Computed values

| formula | space group | case | theory | V/N [A^3/atom] | measured |
|---|---|---|---|---|---|
| potassium tantalate | Pm3̄m | ε_biax = -1% in the (110) plane | HSE06 | 12.5 | unstrained KTaO3 (Pm-3m): volume = 12.69 Å³/atom (298 K, diffraction) |